{"compound": "cubic LaRh₃B", "space_group": "Pm3̄m, No. 221", "system": "+0.75% uniaxial strain along [001]", "method": "DFT-PBEsol", "cell volume per atom [Å3/atom]": 15.1, "observed": "unstrained LaRh3B (Pm-3m): volume 15.42 Å³/atom (diffraction)"}